First-principles data

* C7H6O3S (P21/c): r2SCAN+rVV10 sulfur electric field gradient (Vzz) 17.1 ×10²¹ V/m², ηQ(S) 0.79, S quadrupolar coupling magnitude 28.6 MHz, highest nuclear quadrupole resonance frequency of sulfur 15.8 MHz
* SrUO8Te2 (C2/m): r2SCAN+rVV10 shifted to the HSE06 gap absorption threshold for vertical transitions at α = 1 μm⁻¹ 4.53 eV, theoretical absorption edge offset above Eg 0.39 eV, absorption threshold for vertical transitions at α = 10 μm⁻¹ 4.79 eV, direct-transition absorption coefficient α(589 nm) 0.00 per μm, photovoltaic efficiency limit of a 0.5 μm film from direct optical transitions 0.0 %
* FeCa2O3Br (P4/nmm): r2SCAN+U+rVV10 elastic modulus c11 156 GPa, elastic modulus c12 82.1 GPa, elastic modulus c13 26.0 GPa, elastic modulus c33 47.4 GPa, elastic modulus c44 31.0 GPa, elastic modulus c66 72.9 GPa
* InPt4Ho (F-43m): r²SCAN imaginary part of the interband dielectric function at 3 eV 15, imaginary part of the interband dielectric function at 5 eV 7.3
* MoK2CsS4 (Fmm2): r2SCAN+rVV10 maximum sphere-projected spin moment 0.54 μ_B
* Ir3NiZr2Si4 (P-4m2): r²SCAN ⟨V_Bader⟩(Zr) 13.8 Å³, ⟨V_Bader⟩(Ni) 12.2 Å³, ⟨V_Bader⟩(Ir) 24.1 Å³, ⟨V_Bader⟩(Si) 10.1 Å³
* Zn2NiZr (Pmmn): r²SCAN CIELAB lightness 77, CIELAB a* -2, CIELAB b* 6, chroma in the CIE L*a*b* colour space 6
* CaAuSi (C2/m): r²SCAN N(EF) including spin-orbit coupling 0.36 per eV per atom
* PbMo2O11Se2 (P-1): r2SCAN+rVV10 mean atomic volume 14.6 Å3/atom [measured: volume 14.79 Å³/atom (200 K, diffraction)]
* Zn2MnTe3 (P3m1): r2SCAN+rVV10 bulk elastic modulus 48 GPa
* FrH2Cl3 (C2/c): r2SCAN+rVV10 shifted to the HSE06 gap refractive index n (λ → ∞) 1.68, electronic contribution to the dielectric constant 2.82, RI at 589 nm 1.70, long-wavelength Δn 0.143, 589 nm birefringence 0.152, Abbe number 49
* Au4AgHf (C2/m): r²SCAN wavelength of the dip in R(λ) 650 nm, R_min at the reflectivity dip 42 %